DFT results

Calculations on C4H12Si in Pnma, no. 62 (under 8 GPa pressure) with non-SCC DFTB+LJ (tight binding) yield a computed E_gap of 13.24 eV.

Calculations on LuCuCoP2 in I-4m2, no. 119 with HSE06 yield a computed E_gap of 0.00 eV.

Calculations on ordered Ga0.2Al0.8Sb0.4As0.6 in I-4m2, no. 119 with SG4 yield a computed E_gap of 0.58 eV.

With HISS, we obtain for TaSe5 in Cmcm, no. 63 (under 4.5 GPa pressure) a computed E_gap of 0.00 eV.

With PBEsol, we obtain for Ti7C2N5 in C2/m, no. 12 (under 12 GPa pressure) a computed E_gap of 0.00 eV.

With HSE06, we obtain for ordered In0.4Ga0.2Al0.4N in I-4m2, no. 119 a computed E_gap of 2.09 eV.

Calculations on Cd2Zn5Se7 in R3m, no. 160 with r2SCAN yield a computed E_gap of 1.33 eV.

Calculations on Al2PAs in P-4m2 with r2SCAN yield a computed E_gap of 1.58 eV.

With revPBE0, we obtain for ordered IrBiTe0.25S0.75 in R3, no. 146 a computed E_gap of 1.80 eV.

Calculations on CaZnSeTe in R3m, no. 160 with evGW0@r²SCAN yield a computed E_gap of 1.55 eV.

With PBE0, we obtain for wurtzite indium monoarsenide (+3% strain along [0001], no Poisson relaxation) a computed E_gap of 0.85 eV. Measurements on InAs (wurtzite, P63mc) find a band gap of 0.44 eV (nanostructure, 300 K, polarized photocurrent spectroscopy).

Calculations on TiMo2TaS8 in P-6m2 (+0.8% uniaxial strain along [1-100]) with HSE06+D3(BJ) yield a computed E_gap of 0.00 eV.

With PBEsol, we obtain for Sr2LuBiO6 in C2/m, no. 12 (-1.6% isotropic strain within the (010) plane) a computed E_gap of 1.88 eV.

With HSE12, we obtain for BaGeBr6 in Fm-3m, no. 225 a computed E_gap of 2.17 eV.

With r2SCAN, we obtain for Ba2UCrO6 in Fm-3m, no. 225 a computed E_gap of 1.62 eV.

Calculations on CuIn5 in P4/mmm (-1.5% biaxial strain in the (100) plane) with HSE06 yield a computed E_gap of 0.00 eV.